{"compound": "ScGe₂SbSe₅", "system": "point defect Sn(Sb) in a sheet, 1 out of 4", "method": "BLYP", "remark": "doubtful", "work function Φ [eV]": 6.2}
{"compound": "B1 HfN", "system": "point defect V(N)[0], simulation box of 32 atoms", "method": "r²SCAN", "DOS near EF (about ±0.4 eV) [states/eV per atom]": 0.313}
{"compound": "alpha-CdSO4", "space_group": "Pmn21", "method": "GGA-PBEsol", "unit-cell edge length a [Å]": 6.519, "unit-cell parameter b [Å]": 4.736, "lattice constant c [Å]": 4.768, "volumetric mass density [g/cm3]": 4.702, "average nearest-neighbor distance [Å]": 1.612, "shortest nearest-neighbor distance [Å]": 1.479, "observed": "a = 6.558, b = 4.698, c = 4.719 Å (diffraction, on the paper's own axes), density 4.69 g/cm³ (293 K)"}
{"compound": "TiMo2PtS8", "space_group": "P3m1", "system": "neutral S-on-Mo antisite (site 1 of 2), 36-atom cell", "method": "GGA-PBE", "DOS near EF (about ±0.4 eV) [states/eV per atom]": 0.407}